* cubic ReMn2CuH6 (Fm-3m): r2SCAN+rVV10 largest atom-resolved magnetic moment 4.14 Bohr magnetons, magnetization 0.00 T, energy of the lowest non-ferromagnetic order relative to the ferromagnetic state -204 meV per magnetic atom
* BaMnN2 (I-42d): r²SCAN (remark: the magnetic order is undecided) largest atom-resolved magnetic moment 2.49 Bohr magnetons, magnetization 0.56 T, Fermi-level spin polarization magnitude 100 %, energy of the lowest non-ferromagnetic order relative to the ferromagnetic state 1 meV per magnetic atom
* hexagonal TlZrSe2 (P6_3/mmc): r²SCAN largest atom-resolved magnetic moment 0.45 Bohr magnetons, magnetization 0.11 T, Fermi-level spin polarization magnitude 45 %, energy of the lowest non-ferromagnetic order relative to the ferromagnetic state 1 meV per magnetic atom
* orthorhombic PbMoF5 (Amm2): r²SCAN largest atom-resolved magnetic moment 1.20 Bohr magnetons, magnetization 0.00 T, energy of the lowest non-ferromagnetic order relative to the ferromagnetic state -300 meV per magnetic atom
* HfFe8Al4 (I4/mmm): r²SCAN largest atom-resolved magnetic moment 2.80 Bohr magnetons, magnetization 1.26 T, Fermi-level spin polarization magnitude 3 %, energy of the lowest non-ferromagnetic order relative to the ferromagnetic state 180.8 meV per magnetic atom
* CuMnO2 (C2/m): r²SCAN largest atom-resolved magnetic moment 3.26 Bohr magnetons, magnetization 0.00 T, energy of the lowest non-ferromagnetic order relative to the ferromagnetic state -49 meV per magnetic atom [experiment: ordered moment = 3.03 μB (for Mn, roughly, at 4 K, by neutron diffraction, on a powder)]
* MoIr3 (Pm-3m): r²SCAN largest atom-resolved magnetic moment 0.41 Bohr magnetons, magnetization 0.08 T, Fermi-level spin polarization magnitude 27 %, energy of the lowest non-ferromagnetic order relative to the ferromagnetic state 5 meV per magnetic atom
* tetragonal Tl7Fe2O2Cl8 (I4/mmm): PBEsol largest atom-resolved magnetic moment 3.15 Bohr magnetons, magnetization 0.00 T, Fermi-level spin polarization magnitude 0.0 %, energy of the lowest non-ferromagnetic order relative to the ferromagnetic state -248 meV per magnetic atom
* monoclinic KNiO (C2/m): r2SCAN+rVV10 largest atom-resolved magnetic moment 0.61 Bohr magnetons, magnetization 0.00 T, energy of the lowest non-ferromagnetic order relative to the ferromagnetic state -10.3 meV per magnetic atom
* tetragonal GdTcO4Br2 (I-4m2): r2SCAN+rVV10 largest atom-resolved magnetic moment 6.90 Bohr magnetons, magnetization 0.00 T, energy of the lowest non-ferromagnetic order relative to the ferromagnetic state -1 meV per magnetic atom
* monoclinic KFeTaN3 (Cc): r2SCAN+rVV10 largest atom-resolved magnetic moment 3.39 Bohr magnetons, magnetization 0.00 T, energy of the lowest non-ferromagnetic order relative to the ferromagnetic state -244 meV per magnetic atom
* Al2V3Mo7O18 (P1): r²SCAN (remark: the magnetic order is undecided) largest atom-resolved magnetic moment 1.57 Bohr magnetons, magnetization 0.19 T, Fermi-level spin polarization magnitude 99 %
* triclinic Cu2ZnTcO6 (P-1): r²SCAN largest atom-resolved magnetic moment 0.64 Bohr magnetons, magnetization 0.10 T, Fermi-level spin polarization magnitude 100 %
* orthorhombic CeYB8 (Cmmm): r²SCAN (remark: the magnetic order is undecided) largest atom-resolved magnetic moment 0.21 Bohr magnetons, magnetization 0.00 T, Fermi-level spin polarization magnitude 0.0 %, energy of the lowest non-ferromagnetic order relative to the ferromagnetic state -1 meV per magnetic atom
* rhombohedral Ba2FeMoO6 (R-3m): r²SCAN largest atom-resolved magnetic moment 3.72 Bohr magnetons, magnetization 0.34 T, Fermi-level spin polarization magnitude 100 %, energy of the lowest non-ferromagnetic order relative to the ferromagnetic state 20 meV per magnetic atom [experiment: Ba2FeMoO6 (Fm-3m): ordered moment = 4.1 μB (for Fe, give or take 0.1, at 10 K, by neutron diffraction, on a powder), saturation moment per atom = 0.372 μB (polycrystal, 10 K, SQUID magnetometry)]
* monoclinic Cr3O5 (C2/m): r2SCAN+U largest atom-resolved magnetic moment 2.22 Bohr magnetons, magnetization 0.00 T, Fermi-level spin polarization magnitude 0.0 %, energy of the lowest non-ferromagnetic order relative to the ferromagnetic state -23 meV per magnetic atom
* orthorhombic Y6Co2Bi (Immm): r2SCAN+rVV10 largest atom-resolved magnetic moment 1.18 Bohr magnetons, magnetization 0.04 T, Fermi-level spin polarization magnitude 46 %, energy of the lowest non-ferromagnetic order relative to the ferromagnetic state 5 meV per magnetic atom
* orthorhombic K2RuSe2 (Immm): r²SCAN largest atom-resolved magnetic moment 1.42 Bohr magnetons, magnetization 0.00 T, energy of the lowest non-ferromagnetic order relative to the ferromagnetic state -158 meV per magnetic atom
* rhombohedral Ca4CoO5 (R-3m): r2SCAN+U+rVV10 (remark: the magnetic order is undecided) largest atom-resolved magnetic moment 2.65 Bohr magnetons, magnetization 0.28 T, energy of the lowest non-ferromagnetic order relative to the ferromagnetic state 0.0 meV per magnetic atom
* rhombohedral GdYIr3Ga (R3m): PBE largest atom-resolved magnetic moment 6.94 Bohr magnetons, magnetization 0.75 T, Fermi-level spin polarization magnitude 3 %, energy of the lowest non-ferromagnetic order relative to the ferromagnetic state 0.0 meV per magnetic atom
* Mn4P2S (R-3m): r2SCAN+rVV10 largest atom-resolved magnetic moment 4.22 Bohr magnetons, magnetization 0.00 T, energy of the lowest non-ferromagnetic order relative to the ferromagnetic state -226.5 meV per magnetic atom
* orthorhombic CoRhAs (Pnma): PBE largest atom-resolved magnetic moment 0.40 Bohr magnetons, magnetization 0.13 T, Fermi-level spin polarization magnitude 41 %, energy of the lowest non-ferromagnetic order relative to the ferromagnetic state 4 meV per magnetic atom
* orthorhombic CoWCl5 (Cmme): r2SCAN+U+rVV10 largest atom-resolved magnetic moment 2.58 Bohr magnetons, magnetization 0.00 T, energy of the lowest non-ferromagnetic order relative to the ferromagnetic state -159 meV per magnetic atom
* orthorhombic Sc5NiSi2 (Ima2): r²SCAN largest atom-resolved magnetic moment 0.07 Bohr magnetons, magnetization 0.04 T, Fermi-level spin polarization magnitude 24 %, energy of the lowest non-ferromagnetic order relative to the ferromagnetic state 1 meV per magnetic atom
* monoclinic SrFeScO4 (C2/m): r2SCAN+U largest atom-resolved magnetic moment 3.88 Bohr magnetons, magnetization 0.00 T, energy of the lowest non-ferromagnetic order relative to the ferromagnetic state -62 meV per magnetic atom
* tetragonal UIr2BeSi (P4/nmm): r²SCAN largest atom-resolved magnetic moment 2.14 Bohr magnetons, magnetization 0.00 T, Fermi-level spin polarization magnitude 0.0 %, energy of the lowest non-ferromagnetic order relative to the ferromagnetic state -63 meV per magnetic atom
* monoclinic Na2Mn5I12 (P2/m): r2SCAN+U (remark: the magnetic order is undecided) largest atom-resolved magnetic moment 4.66 Bohr magnetons, magnetization 0.00 T, energy of the lowest non-ferromagnetic order relative to the ferromagnetic state 0.0 meV per magnetic atom
* monoclinic RbFeS2 (C2/c): r²SCAN largest atom-resolved magnetic moment 3.27 Bohr magnetons, magnetization 0.00 T, energy of the lowest non-ferromagnetic order relative to the ferromagnetic state -588 meV per magnetic atom [experiment: ordered moment = 1.83 μB (for Fe, moment slightly tilted from chain axis)]
* tetragonal Cs2NiCl5 (P4/mmm): r²SCAN largest atom-resolved magnetic moment 0.80 Bohr magnetons, magnetization 0.00 T
* cubic V6PdPt (Pm-3): r²SCAN largest atom-resolved magnetic moment 0.81 Bohr magnetons, magnetization 0.00 T, Fermi-level spin polarization magnitude 0.0 %, energy of the lowest non-ferromagnetic order relative to the ferromagnetic state -24 meV per magnetic atom
* hexagonal GdAuSb (P6_3/mmc): r²SCAN largest atom-resolved magnetic moment 7.09 Bohr magnetons, magnetization 0.00 T, Fermi-level spin polarization magnitude 0.0 %, energy of the lowest non-ferromagnetic order relative to the ferromagnetic state -11 meV per magnetic atom
* tetragonal ScReF7 (I4mm): r2SCAN+rVV10 largest atom-resolved magnetic moment 1.29 Bohr magnetons, magnetization 0.00 T, energy of the lowest non-ferromagnetic order relative to the ferromagnetic state -133 meV per magnetic atom